First-principles data

formula & symmetry & case & measured & theory & result \\
\hline
Mo₃WSe₆Te₂ & - & two-dimensional crystal & - & Stillinger-Weber (force field) & energy of mixing from W2Se3Te and Mo2Se3Te as such sheets -12.28 meV/atom \\
WMo₃Se₂Te₆ & P3m1, trigonal & - & - & rev-vdW-DF2 & lattice constant a 3.474 Å; lattice constant c 27.63 Å \\
Sn₂SiGe₃ & P3m1, trigonal & (112̄0) face, 4.2 Å film, hydrogen-capped & - & PBEsol & surface energy relative to the bulk and H2 molecules 0.293 J/m² \\
FeCo₂ & P3̄m1, trigonal & (0001) face, 18.5 Å film & - & PBE & work function 4.99 eV \\
enargite-type Cu₃PS₄ & - & - & a = 7.282, b = 6.339, c = 6.075 Å (diffraction, on the paper's own axes) & PBE & lattice constant a 7.311 Å; lattice constant b 6.370 Å; lattice constant c 6.103 Å \\
YAlO₃ & R3̄c, rhombohedral & - & YAlO3 (perovskite, Pnma): formation enthalpy -1813.4 kJ/mol (298 K) & r2SCAN & formation energy -3.62 eV/atom \\
CsCl-type RuSi & Pm3̄m, cubic & Ga_Si, 1 in 16 & - & r2SCAN & density of states within about 0.4 eV of the Fermi level 0.127 states/eV per atom \\
rock salt NbC & - & (110) face, 9.4 Å film & bulk NbC (Fm-3m): band gap 0 eV (a metal, no gap) & r2SCAN & calculated band gap 0.00 eV \\
Mo₃NiB₃ & Cmcm, orthorhombic & - & - & PW91 & density of states within about 0.4 eV of the Fermi level 0.389 states/eV per atom \\
TiNbRu2 & P4/mmm & (110) surface, 4.3 Å film & - & PBEsol & surface energy 2.42 J/m2 \\
AlBN2 & Pmc21 & (010) surface, 5.0 Å film & - & PBEsol & surface energy 2.80 J/m2 \\
Ru₃Rh & Pm3̄m, cubic & - & - & PBEsol & transverse speed of sound in a polycrystal 4.180 km/s; elastic Debye temperature 580.6 K \\
SrCaCd₄Sb₄ & P3̄m1, trigonal & - & - & PET-MAD-S 1.6 (machine-learned potential) & elastic constant C44 16.67 GPa; highest zone-centre vibration of the computed cell 171.9 cm⁻¹ \\
CrFeSb₂ & P3̄m1, trigonal & (101̄0) face, 13.6 Å film & - & PBEsol & magnetic moment 0.90 μB/atom \\
RuIr & R3̄m, rhombohedral & (112̄0) face, 8.1 Å film & - & LDA & density of states within about 0.2 eV of the Fermi level 1.279 states/eV per atom \\
Ba3GeO5 & I4/mcm & - & - & PBE & volume 17.9 Å³/atom \\